{"compound": "CaC6(10-10) surface", "space_group": "No. 166", "system": "3.7 Å thick", "method": "GGA-PBEsol", "surface energy [J/m2]": 2.3}
{"compound": "fcc rhodium(001) surface", "system": "5.7 Å thick", "method": "GGA-PBEsol", "density of states within about 0.2 eV of the Fermi level [states/eV per atom]": 1.523}
{"compound": "GaCoRhFe", "space_group": "No. 216", "method": "SevenNet-0 (machine-learned potential)", "volume [Å³/atom]": 13}
{"compound": "V16ON", "space_group": "No. 65", "method": "GGA-PBEsol", "bulk modulus [GPa]": 217}
{"compound": "PdZrSc2(110) surface", "space_group": "No. 123", "system": "4.6 Å thick", "method": "r2SCAN meta-GGA", "surface energy [J/m2]": 1.3}
{"compound": "FeMnSc2CGe2(010) surface", "space_group": "No. 8", "system": "5.5 Å thick", "method": "BLYP", "remark": "doubtful: it includes the strain energy of another functional's geometry", "surface energy [J/m2]": 1.6}
{"compound": "Cu2MoO5", "space_group": "C2/m", "method": "r2SCAN+rVV10", "largest spin moment on one atom [μB]": 0.682}
{"compound": "vanadium oxydifluoride (VOF2)", "space_group": "No. 44", "system": "freestanding sheet, 1-layer slab", "method": "LDA+U", "electron affinity [eV]": 5.8}
{"compound": "NbTi4CN4", "space_group": "No. 139", "method": "TM", "density of states within about 0.4 eV of the Fermi level [states/eV per atom]": 0.415}
{"compound": "NdAl2Ge2", "space_group": "P-3m1", "system": "(11-20) surface, 4.2 Å film", "method": "PBEsol+SOC", "remark": "doubtful", "work function [eV]": 3.9}
{"compound": "NbW2ReSe8", "space_group": "Imm2", "method": "r2SCAN+rVV10", "calculated widest gap near the Fermi level [eV]": 0.819, "calculated gap between filled and empty levels [eV]": 0.819}
{"compound": "Al2Ga2PAs3", "space_group": "No. 38", "method": "r2SCAN meta-GGA", "calculated widest gap near the Fermi level [eV]": 1.576, "calculated gap between filled and empty levels [eV]": 1.576}
{"compound": "Pt3HfSe6Te2", "space_group": "No. 156", "system": "P_Se (site 2 of 6), 1 in every 18 substituted", "method": "rVV10", "density of states within about 0.4 eV of the Fermi level [states/eV per atom]": 0.347}
{"compound": "BiSrAs(001) surface", "space_group": "No. 63", "system": "4.3 Å thick", "method": "r2SCAN+D3(BJ)+SOC", "remark": "doubtful", "density of states within about 0.2 eV of the Fermi level [states/eV per atom]": 0.930}
{"compound": "CdZnGe2O6", "space_group": "No. 146", "method": "GGA-PBEsol", "mean electron mass [m_e]": 0.19}
{"compound": "CaNaClBr2(100) surface", "space_group": "No. 63", "system": "8.2 Å thick", "method": "r2SCAN meta-GGA", "surface energy [J/m2]": 0.4}
{"compound": "Sc3Cu2Zn", "space_group": "P-3m1", "system": "neutral Zn vacancy, 36-atom cell", "method": "r2SCAN meta-GGA", "density of states within about 0.4 eV of the Fermi level [states/eV per atom]": 0.743}
{"compound": "Sn2In3Au4Sb", "space_group": "No. 156", "method": "MS-B86bl", "density of states within about 0.4 eV of the Fermi level [states/eV per atom]": 0.375}
{"compound": "CuRhMg4", "space_group": "No. 97", "method": "GGA-PBEsol", "remark": "without LO-TO splitting", "top optical phonon [cm-1]": 289}
{"compound": "cesium hexabromouranate(IV) (Cs2UBr6)", "space_group": "No. 225", "system": "(111) surface plane, 6.4 Å thick", "method": "GGA-PBEsol", "mean distance to the nearest neighbour [Å]": 2.963, "distance between the film's outermost nuclei [Å]": 3.175, "shortest distance between two atoms [Å]": 2.756}
{"compound": "V2MnBaK2O8", "space_group": "No. 164", "method": "HSE06 hybrid DFT", "lattice constant a [Å]": 5.721, "lattice constant c [Å]": 7.372, "measured": "a = 5.734, c = 7.386 Å (293 K, diffraction)"}
{"compound": "SnGe5Si5C", "space_group": "Cm", "method": "GGA-PBEsol", "volume [Å³/atom]": 20}
{"compound": "MgCa4S5", "space_group": "No. 71", "method": "mBEEF", "calculated band gap [eV]": 3.4}
{"compound": "Co2Ir3W", "system": "film, in (110) orientation,, about 8 Å thick, orientation given in the ordered crystal's axes, with nickel in place of the outermost cobalt", "method": "HISS", "remark": "doubtful: the run may have ended in a false, metastable or unconverged electronic or spin state", "net moment [μB/atom]": 0.7}
{"compound": "Ni4SrSbAs2", "space_group": "No. 123", "system": "As_Ni^0, 32-atom supercell, elemental reference states", "method": "SOGGA", "remark": "doubtful: it includes the strain energy of another functional's geometry", "defect formation energy [eV]": 0.5}
{"compound": "CoLaGe", "space_group": "No. 129", "system": "Ge_i^0, calculated in a cell of 24 atoms", "method": "GGA-PBEsol", "largest shift of a host atom [Å]": 1.196}
{"compound": "Cu2ScCaGe2", "space_group": "No. 164", "system": "Ga_Ge, with 12.5% gallium", "method": "GGA-PBEsol", "density of states within about 0.4 eV of the Fermi level [states/eV per atom]": 0.360}
{"compound": "Hf3ZnO", "space_group": "Cmcm", "system": "(110) surface, 6.4 Å film", "method": "GGA-PBEsol", "density of states within about 0.2 eV of the Fermi level [states/eV per atom]": 0.996}
{"compound": "Na2TlInS4", "space_group": "P2/m", "system": "Cd substituting for Tl, 1 in 4", "method": "r2SCAN+D3(BJ)", "net spin moment of the cell [μB]": 0.964, "largest spin moment on one atom [μB]": 0.094}
{"compound": "Co2Fe", "space_group": "No. 123", "system": "V_Co^0 (next to 8 Fe), 24-atom cell, Fe-rich growth conditions", "method": "GGA-PBEsol", "defect formation energy [eV]": 1.8}
{"compound": "MoZr2HfC4(010) surface", "space_group": "No. 12", "system": "4.8 Å thick", "method": "HSE06 hybrid DFT", "density of states within about 0.2 eV of the Fermi level [states/eV per atom]": 0.273}
{"compound": "Al3Ir", "space_group": "No. 194", "system": "Ga_Ir, with 25% gallium", "method": "optB88-vdW", "remark": "doubtful: it relaxed to a cell whose proportions differ from the given one's by over 8%", "density of states within about 0.4 eV of the Fermi level [states/eV per atom]": 0.212}